| Crystal | Space group | Case | Method | Remark | Volume per atom [Å³ per atom] | experiment |
|---|---|---|---|---|---|---|
| rhombohedral ordered AgSn0.5Ge0.5Br3 | R3 | -4.5% uniaxial strain parallel to [0001] | HSE06 | - | 32.8 | - |
| orthorhombic ordered In0.5Al0.5Sb | Pmm2 | - | r2SCAN | - | 32.2 | - |
| Al5P2AsSb2 | I-4m2 | - | PET-MAD-S 1.6 (machine-learned potential) | - | 24.4 | - |
| η-AuSn4 | Ccce | +1.6% uniaxial strain along [001] | HSE06 | - | 25.5 | unstrained AuSn4 (Aea2): volume 24.84 Å³/atom (diffraction) |
| rhombohedral MgSe2 | R-3m | (0001)-plane biaxial strain: +3.6% | AM05 | - | 26.2 | - |
| monoclinic Y5Si2O12 | C2/m | - | HSE06 | - | 12.1 | - |
| tetragonal TiRh2NiB | P4/mmm | - | MACE-MPA-0 (machine-learned potential) | - | 12.7 | - |
| orthorhombic Ti3Mn | Immm | 4.5 GPa | HSE06 | - | 14.7 | - |
| orthorhombic K2Mg3GeP4 | C222 | - | PBEsol | - | 24.1 | - |
| hexagonal SnReS2Se2 | P-6m2 | - | rVV10 | - | 22.3 | - |
| NbMo2Al9 | Fmmm | - | vdW-DF2 | - | 16.0 | - |
| monoclinic TaNO | C2/m | -1.5% uniaxial strain parallel to [001] | r2SCAN | - | 13.4 | unstrained TaNO (C2/m): volume 13.51 Å³/atom (diffraction) |
| orthorhombic AuNCO | Cmcm | - | r2SCAN+D3(BJ) | - | 15.3 | - |
| monoclinic Te3SeO12 | P2 | - | MACE-MPA-0 (machine-learned potential) | - | 13.1 | - |
| orthorhombic CO2 | Ibam | - | r2SCAN | - | 7.8 | CO2 (Pa-3): volume 14.82 Å³/atom (150 K, diffraction) |
| tetragonal W2MoB2 | P4/mbm | - | r2SCAN | - | 11.4 | - |
| rhombohedral LaCuGe2 | R-3m | - | PBEsol | - | 19.7 | - |
| tetragonal La3MnN | P4/mmm | - | r2SCAN | doubtful | 25.4 | - |
| monoclinic MgMn3SeTe3 | C2 | - | HISS | - | 31.1 | - |
| hexagonal AgF2H | P63/mmc | - | r2SCAN | - | 14.0 | - |
| cubic Ba2AuAs | Fm-3m | - | PET-OMAD-S (machine-learned potential) | - | 30.4 | - |
| monoclinic CdPb2SnTe4 | P2/m | - | LDA | - | 30.6 | - |
| tetragonal ZrRuIrIn | I-4m2 | - | r2SCAN | - | 16.9 | - |
| orthorhombic Cd4SnS3Se2 | Imm2 | - | PET-OMAD-S (machine-learned potential) | - | 21.4 | - |
| kesterite-type Cu2ZnSnSe4 | - | (100)-plane biaxial strain: +1% | PBEsol | - | 22.8 | unstrained Cu2ZnSnSe4 (I-42m): volume 22.93 Å³/atom (diffraction) |
| Rb2YScSe4 | P2/m | -1.2% uniaxial strain along [001] | AM05 | - | 28.5 | - |
| orthorhombic ordered In0.25Al0.75P | Pmm2 | - | LDA | - | 21.1 | - |
| orthorhombic ordered Rb0.5Li0.5Br | Immm | 1.5 GPa | r2SCAN | - | 29.3 | Rb0.5Li0.5Br (Cmcm) at ambient pressure: volume 31.56 Å³/atom (diffraction) |
| cubic HfTaF6 | Fm-3m | - | r2SCAN | doubtful: a missing or small moment may come from starting with too little spin, or none | 17.6 | - |
| orthorhombic PdCuZn2 | Pmmn | - | optB86b-vdW | - | 13.5 | - |
| orthorhombic AgAu2PSe4 | I222 | 1.5 GPa | HISS | - | 24.2 | - |
| orthorhombic YTeBr | Pmmn | (001)-plane biaxial strain: -1% | LDA | - | 31.9 | - |